Calculated properties

[LDA] (100)-oriented KCO2H surface in Cmcm, 8.8 Å film: theoretical E_gap = 3.73 eV
[LDA] (10-11)-oriented C8 La1 surface in P6/mmm, 12.7 Å film: theoretical E_gap = 0.00 eV
[HSEsol] B20 PtAl in P213: theoretical E_gap = 0.00 eV [expt.: band gap 0 eV (a metal, no gap)]
[HSE06] Al3 As3 In1 Sb1 in R3m: theoretical E_gap = 1.24 eV
[r2SCAN] Cl1 I2 Li2 Tl1 in I-42m: theoretical E_gap = 3.17 eV
[optB88-vdW] Ag1 P2 S6 V1 in P2/c (remark: not the ground state): theoretical E_gap = 0.00 eV
[sX-LDA] (10-10)-oriented Al2 Ga1 N3 surface in P31m, 9.4 Å film: theoretical E_gap = 3.38 eV [expt.: Al2 Ga1 N3 (alloy, P63mc): band gap 4.87 eV (film, optical transmittance and reflectance)]
[HSE06] (100)-oriented Ge3 Si1 Ti1 W1 surface in C2, 6.3 Å film: theoretical E_gap = 0.00 eV
[HSE06] RhPt2B in Pmmn, (100) surface, 8.3 Å film: theoretical E_gap = 0.00 eV
[evGW0@r2SCAN] Hf1 O6 S2 Ti1 Zr2 in C2: theoretical E_gap = 3.31 eV
[HSEsol] (100)-oriented Ba2 S2 Se2 Ta1 surface in I4/mmm, 9.5 Å film: theoretical E_gap = 0.00 eV
[HSE06+D3] AgInP2Se6 in P-31c, sheet, 4 layers: theoretical E_gap = 1.63 eV